Calculated properties

Ga$_{2}$NP in P3m1 (+1.2% axial strain in the [0001] direction) was studied in PET-MAD-S 1.6 (machine-learned potential), where its strain energy equals 1.698 meV atom⁻¹ and its σ (uniaxial, tension positive) equals 2.784 GPa.

Within DFT (PBE), Ti4Si3Ge in P2/m is found to have a shortest Ge nearest-neighbour distance of 2.673 angstrom and a distance from germanium to the furthest atom in its first coordination sphere of 3.033 angstrom.

Within DFT (PBE), WMo in Cmmm (biaxial ε$_{∥}$ = +0.75%, (010) plane) is found to have a distance from tungsten to the furthest atom in its first coordination sphere of 2.766 angstrom and a (010) out-of-plane strain of -0.670 %.

CdZnSeTe in P3m1 (+1% biaxial strain parallel to (0001), zero out-of-plane strain) was studied in DFT (PBEsol), where its mean NN distance equals 2.605 angstrom, its shortest Te nearest-neighbour distance equals 2.638 angstrom and its distance from tellurium to the furthest atom in its first coordination sphere equals 2.758 angstrom.

Within LAK, Hf$_{2}$SnSiO$_{8}$ in I$\bar{4}$m2 (biaxial ε$_{∥}$ = -1.5%, (001) plane) (remark: doubtful) is found to have a harmonic mean of the directional hole effective masses of 1.491 mₑ.

Within DFT (PBE), CdHgSSe in Pmm2 (biaxial ε$_{∥}$ = +3.6%, (001) plane) is found to have a cell volume per atom of 29 Å3/atom.

WC-type niobium nitride (+0.5% axial strain in the [0001] direction) was studied in DFT (LDA) (remark: without LO-TO splitting), where its top zone-centre optical mode equals 552 cm⁻¹.

Ga2Al2NSb3 in Pm was studied in DFT (PBE), where its cell volume per atom equals 25 Å3/atom.

Within DFT (PBE), Al3Ga3WO12 in R3 is found to have a harmonic mean of the directional hole effective masses of 2.247 mₑ.

Zr$_{2}$Nb$_{3}$C$_{2}$N$_{3}$ in I4mm (biaxial ε$_{∥}$ = +1.5%, (100) plane) was studied in RPBE, where its average DOS within approximately ±0.2 eV of the Fermi level equals 0.374 states/eV per atom.

SnGeSTe in Cm was studied in DFT (PBE), where its computed lowest direct bandgap equals 0.465 eV.

W$_{3}$MoSe$_{4}$Te$_{4}$ in Pmm2 (biaxial ε$_{∥}$ = +1.5%, (010) plane) was studied in PBE0@PBE, where its computed energy band gap equals 1.7 eV.

Within DFT (PBEsol), ScBiO2Se in I4mm is found to have a harmonic mean of the directional hole effective masses of 0.456 mₑ.

Within DFT (PBE), dyscrasite (Ag$_{3}$Sb) in Pmm2 (biaxial ε$_{∥}$ = +1%, (001) plane) is found to have an average DOS within approximately ±0.2 eV of the Fermi level of 0.301 states/eV per atom and an average v$_{F}$ of 9.276 10⁵ m/s.

Within PW91, a sheet of CdI2 (-1% biaxial strain in its plane) is found to have an ionization energy of 6.4 eV.

Within GFN1-xTB (tight binding), InGaP$_{2}$ in P3m1 is found to have a cell volume per atom of 24 Å3/atom.

KTaO3 in Pm-3m was studied in DFT (r2SCAN), where its cell volume per atom equals 13 Å3/atom. In experiments on KTaO3 (Pm-3m), the volume is 12.69 Å³/atom (298 K, diffraction).

MgAl$_{2}$ZrO$_{6}$ in P4/mmm was studied in SCAN, where its computed energy band gap equals 2.4 eV.

Within DFT (r2SCAN), Ta$_{5}$NbSb$_{2}$ in P$\bar{4}$m2 (biaxial ε$_{∥}$ = +1%, (001) plane) is found to have an average DOS within approximately ±0.2 eV of the Fermi level of 0.350 states/eV per atom, a strain energy of 4.739 meV atom⁻¹ and a direction-averaged in-plane stress σ$_{ip}$ (positive for tension) of 4.111 GPa.

copper cobalt sulfide (CuCo$_{2}$S$_{4}$) in Fd$\bar{3}$m was studied in DFT (r2SCAN), where its average DOS within approximately ±0.4 eV of the Fermi level equals 0.435 states/eV per atom.

Within DFT (PBE), Sc$_{2}$InN$_{3}$ in I4/mmm is found to have a bulk elastic modulus of 183 GPa.

Within DFT (PBE), Rb$_{2}$Ba$_{3}$Sr$_{3}$ in R3m (fixed Cs$_{2}$Ba$_{3}$Sr$_{3}$ cell) is found to have an average DOS within approximately ±0.2 eV of the Fermi level of 1.438 states/eV per atom.

Within rSCAN, ZrNbPt$_{2}$ in Amm2 (remark: doubtful: it includes the strain energy of another functional's geometry) is found to have a formation energy of -0.8 eV atom⁻¹.

Pt$_{3}$NiAl$_{2}$ in Pmma was studied in DFT (PBE), where its unit cell dimension a equals 16.40 angstrom, its b equals 3.815 angstrom and its unit-cell parameter c equals 5.446 angstrom.